Simulation summary

MACE-MPA-0 (machine-learned potential) run on MoN2Ti in P-3m1 finished: compression modulus = 341 GPa
PW91 run on As2In2ScTa in F222, +2.25% biaxial strain in the (001) plane finished: volume per atom = 21 Å^3/atom
vdW-DF-cx run on CuNi in R-3m, on the lattice of PtCu finished: near-Fermi-level density of states (DOS, window half-width ≈ 0.2 eV) = 1.132 states/eV per atom, average electron speed at the Fermi level = 2.746 10⁵ m/s, spin polarization ratio near the Fermi energy = -27.52 %, largest atomic spin magnetic moment = 0.146 Bohr magnetons
GGA-PBEsol run on Ga2InN3 in I-4m2, -1% uniaxial strain along [001] (remark: without LO-TO splitting) finished: top zone-centre optical mode = 641 1/cm
r²SCAN run on B2Ga2N3P in Amm2 finished: calculated Eg^dir = 0.876 eV
GGA-PBEsol run on Cr3FeS8 in R-3 finished: volume per atom = 14 Å^3/atom
PET-OMat-S (machine-learned potential) run on W3Mo2Si10 in C2/m finished: formation energy per atom = -0.4 eV per atom
PET-OMat-S (machine-learned potential) run on mercuric selenide in P3221 (remark: without LO-TO splitting) finished: top zone-centre optical mode = 217 1/cm [expt.: HgSe (F-43m): highest zone-centre phonon = 133 cm⁻¹ (90 K, Raman scattering)]